Simulation summary

* TiPt₃Au₂ (No. 65): PET-OMat-S (machine-learned potential) B0 194 GPa
* CsInSe (No. 129): GGA-PBEsol E_f -0.6 eV/atom
* MnRuRhGe (No. 216): PBEsol+DMFT largest local d moment surviving at long times in the paramagnet 3.665 μB, largest equal-time local magnetic moment of any d shell 3.811 μB
* C₁₀H₂Cl₂O₂S₂ (No. 14), pressurized to 4 GPa: r2SCAN+D3(BJ) (remark: without LO-TO splitting) highest phonon wavenumber at q = 0 (without LO–TO splitting) 3286 cm⁻¹
* ordered Sn₀.₆Si₀.₁Ge₀.₃ (No. 44), pressurized to 1 GPa: r2SCAN+SOC density of states within about 0.2 eV of the Fermi energy 0.065 states/eV per atom
* LaFeO₃ (No. 74), -0.8% biaxial strain parallel to (001): GGA-PBEsol magnetic moment per atom 0.6 μ_B/atom [measured: unstrained LaFeO3 (orthorhombic perovskite, Pnma): saturation moment per atom = 0.0088 μB (single crystal, in a saturating field, weak ferromagnetic moment of canted antiferromagnet, bulk)]
* CsTlRuBr₆ (No. 216): GGA-PBEsol E_f -0.9 eV/atom
* AgAu₃In₄O₈ (No. 166): HSE06 average volume per atom 15 A^3/atom
* NaYO2 (R-3m): HSE06 computed minimum direct band gap 6.082 eV
* Sr₃In₂O₆ (No. 139), -1.5% biaxial strain parallel to (001): MACE-MPA-0 (machine-learned potential) strain-induced change in total energy 4.854 meV per atom, mean biaxial stress (tension positive) -3.241 GPa
* Ni₄Cu₃In₃ (No. 10): GGA-PBEsol (remark: without LO-TO splitting) highest phonon wavenumber at q = 0 (without LO–TO splitting) 274 cm⁻¹
* LaY₂O₄ (No. 63), +0.75% biaxial strain parallel to (001): GGA-PBEsol strain-induced change in total energy 1.378 meV per atom, mean biaxial stress (tension positive) 2.056 GPa
* Ga2AlN2P (Imm2): mBJ computed minimum direct band gap 1.391 eV
* IrAu₇ (No. 225): mBEEF density of states within about 0.2 eV of the Fermi energy 0.568 states/eV per atom
* MgCuHfO₄ (No. 74): r²SCAN density ρ 6.858 g/cm3, average nearest-neighbor distance ⟨dNN⟩ 2.021 Å, unit cell dimension a 6.087 Å, length of lattice vector b 6.348 Å, c-axis lattice parameter 8.279 Å, mean Cu-site bond distance (CN = 4) 2.013 Å
* VWZn (No. 156): MS-PBEl average volume per atom 14 A^3/atom
* V2O5 (P-1): r2SCAN+D3(BJ) computed minimum direct band gap 2.469 eV [measured: V2O5 (Pmmn): smallest direct gap = 2.3 eV (powder, diffuse reflectance)]
* ordered InAs₀.₅P₀.₅ (No. 44): PET-OMAD-S (machine-learned potential) B0 69 GPa
* WV4 (I4/m), +1% biaxial strain in the (001) plane: r²SCAN average volume per atom 14 A^3/atom
* CoNi₅ (No. 65): GGA-PBEsol unit cell dimension a 3.460 Å, length of lattice vector b 10.39 Å, c-axis lattice parameter 3.466 Å, density ρ 9.394 g/cm3, average nearest-neighbor distance ⟨dNN⟩ 2.438 Å
* MgZrTe2 (P63/mmc), at 2 GPa: LDA computed electronic band gap 0.2 eV
* PbZnSSe (No. 160), pressurized to 0.5 GPa: rev-vdW-DF2 computed electronic band gap 0.3 eV
* thortveitite-type Sc₂Ge₂O₇, pressurized to 12 GPa: HSE06 optical absorption threshold at 10 per micron 7.264 eV, spectral reflectance at 589 nm 7.956 %, n(589 nm) 1.786, extinction coefficient κ (λ = 589 nm) 0.000, extinction coefficient κ (λ = 193 nm) 0.000 [measured: Sc2Ge2O7 (C2/m) at ambient pressure: refractive index = 1.847]
* C30H32N2O2 (P-1): HSE06+D3(BJ) (remark: doubtful: the cell isn't fully relaxed) average volume per atom 9 A^3/atom [measured: volume = 9.14 Å³/atom (293 K, diffraction)]